Calculated properties

With MACE-MPA-0 (machine-learned potential), we obtain for ScZrRuCu (P4mm) (remark: without LO-TO splitting) a top optical phonon of 224 cm⁻¹.

With DFT-PBEsol, we obtain for Cu2GaAlS3Se (P1) (remark: doubtful) a static permittivity of 10.

Calculations on C15 HfCr2 with DFT-HSE06 yield a volume of 14 Å³ per atom.

Calculations on W3TiC2Si2 (P3m1) with DFT-r2SCAN yield a density of states within about 0.2 eV of the Fermi level of 0.416 states/eV per atom.

With DFT-r2SCAN, we obtain for CdB2PbO6 (R-3) (-1.2% biaxial strain in the (10-10) plane) a calculated band gap of 1.8 eV.

Calculations on HgSbP (P3m1) with PET-OMAD-S (machine-learned potential) yield an energy of formation of 0.1 eV per atom.

With HISS, we obtain for VNb2 (I4/mmm) (remark: without LO-TO splitting) a top optical phonon of 216 cm⁻¹.

With r2SCAN+D3(BJ), we obtain for SnC (P4_2/mnm) a highest zone-centre vibration of the computed cell of 703.4 cm⁻¹.

Calculations on In3Al4P7 (R3m) with DFT-PBEsol yield a calculated smallest direct gap of 1.653 eV.

Calculations on Pt6CdAg3 (Pm) with DFT-PBEsol yield a volume of 16 Å³ per atom.

With DFT-HSE06, we obtain for LuCu4In (F-43m) (+3.6% biaxial strain in the (001) plane, other dimensions held) a density of states within about 0.2 eV of the Fermi level of 0.110 states/eV per atom, an energy relative to the unstrained cell of 26.58 meV/atom and a mean in-plane stress, positive in tension of 7.021 GPa.

With HSE06+D3(BJ), we obtain for HfSnPtSe6 (Cm) (in the unit cell of TiSnPtSe6) a calculated smallest direct gap of 1.216 eV.

Calculations on HgIn4As4S (R3m) (in the unit cell of HgIn4P4S) with DFT-r2SCAN yield a lowest optical phonon at the zone centre (negative if imaginary) of 15.33 cm⁻¹.

Calculations on LiAgGa2S4 (I-42m) (+2.4% biaxial strain in the (001) plane) with SevenNet-l3i5 (machine-learned potential) (remark: without LO-TO splitting) yield a top optical phonon of 375 cm⁻¹.

With DFT-HSE06, we obtain for hexagonal YSi2 (+1.2% [1-100] uniaxial strain) a volume of 19 Å³ per atom. In the lab, unstrained YSi2 (P6/mmm) shows a volume of 17.71 Å³/atom (diffraction).

Calculations on Sr3PbO4 (Amm2) (+3% (100) biaxial strain) with r2SCAN+rVV10+SOC yield an energy relative to the unstrained cell of 15.56 meV/atom and a mean in-plane stress, positive in tension of 4.451 GPa.

Calculations on Ca4Ag3AuP4 (Imm2) with r2SCAN+SOC yield a volume of 21 Å³ per atom.

Calculations on Ti (P6/mmm) (+2.4% uniaxial strain along [1-100]) with PET-MAD-S 1.6 (machine-learned potential) (remark: without LO-TO splitting) yield a top optical phonon of 217 cm⁻¹.

With r2SCAN+SOC, we obtain for Rb2PdHg2Cl8 (C2/m) (+2.25% shear, axes [010] and [001]) a calculated smallest direct gap of 1.955 eV.

With DFT-PBEsol, we obtain for K3RbI4 (Cmmm) a lowest optical phonon at the zone centre (negative if imaginary) of 26.76 cm⁻¹, a mean electronic relative permittivity of 2.930 and a long-wavelength refractive index (mean over directions) of 1.712.

Calculations on SnHfSi2O8 (C2/m) with WC (remark: doubtful: it includes the strain energy of another functional's geometry) yield an energy of formation of -2.5 eV per atom.

Calculations on AgSnI3 (P1) with WC (remark: doubtful) yield a volume of 35 Å³ per atom.

With WC, we obtain for Hf2PdIn (P4/mmm) a density of states within about 0.2 eV of the Fermi level of 0.760 states/eV per atom and a mean Fermi velocity of 3.928 10⁵ m/s.

With GW (G₀W₀@r2SCAN), we obtain for ZrSe2I2 (C2/m) (+2% biaxial strain in the (001) plane, other dimensions held) a calculated smallest direct gap of 2.392 eV.